DFT results

When Al4AgCs3O8 (No. 2) (temperature: 300) is calculated with Boltzmann equation in PET-MAD, on a structure that the potential relaxed and DFT didn't, the mean LTC at room temperature (phonon Boltzmann equation, machine-learned force field) is 1.03 W/m-K, the κ_ph at room temperature along the most thermally conductive direction, from the BTE using a machine learning potential (MLP) is 1.54 W/m-K, the min. principal κ_L (300 K, BTE, MLIP) is 0.22 W/m-K, the ratio of largest to smallest principal lattice thermal conductivity at room temperature from the phonon Boltzmann equation with a machine-learnt potential is 6.95, the average lattice thermal conductivity without isotope scattering at room temperature from the Boltzmann transport equation with a machine-learned interatomic potential is 1.03 W/m-K and the mean relative phonon linewidth at room temperature (BTE, machine-learning potential) is 3.63 %.
When the (130) face of Ru2NbTi (No. 65) is calculated with r2SCAN, the work function Φ is 4.04 eV.
We ran r2SCAN on BeSiB2N4 (No. 82) and found that its E_f is -1.25 eV per atom.
We ran r2SCAN on tetraphosphorus triselenide (P4Se3) (No. 160) and found that its incompressibility is 5 GPa.
When the (001) face of InMg2AgSe4 (No. 8) is calculated with r2SCAN+rVV10, the surface energy is 0.53 J/m2.
We ran HSE06+D3 on 2H epsilon-gallium selenide and found that its cell volume per atom is 23.6 Å3/atom. When GaSe (P-6m2) is measured, the volume is 24.14 Å³/atom (diffraction).
We ran r2SCAN on Sn2Mg6Sr3Si3 (No. 176) and found that its cell volume per atom is 25.2 Å3/atom.
When AlNb6As (No. 200) is calculated with r2SCAN (remark: the magnetic order is undecided), the largest atomic magnetic moment is 0.05 Bohr magnetons, the J_s is 0.05 T, the absolute value of the spin polarization at E_F is 5 % and the energy gain of the FM state over the most stable alternative spin configuration is 0.0 meV per magnetic atom.
When the (111) surface of ThTc3C (Pm-3m) is calculated with r2SCAN+rVV10, the surface energy is 2.42 J/m2.
We ran r2SCANh on SnTi3Mn2O12 (No. 35) and found that its theoretical minimum direct band gap is 2.13 eV, its calculated density is 5.11 g/cc and its energy above the convex hull of competing phases is 36 meV atom⁻¹.
When barium nitride (Ba3N2) (No. 167) is calculated with r2SCAN+rVV10, the net magnetization is 0.00 Bohr magnetons per atom.
When Be2TeSe (No. 33) is calculated with Boltzmann equation in r2SCAN, the wave-like tunneling fraction of the lattice thermal conductivity at room temperature from the Boltzmann transport equation with r2SCAN is 0.00 %, the ratio of largest to smallest principal lattice thermal conductivity at room temperature from the phonon Boltzmann equation at the r²SCAN level is 1.13, the lowest principal lattice thermal conductivity at room temperature from the phonon Boltzmann equation with r2SCAN force constants is 32.77 W/m-K, the mean ratio of phonon line width to phonon frequency at room temperature (DFT-BTE, r2SCAN) is 0.30 % and the orientationally averaged κ_lat at room temperature from r2SCAN is 34.4 W/m-K.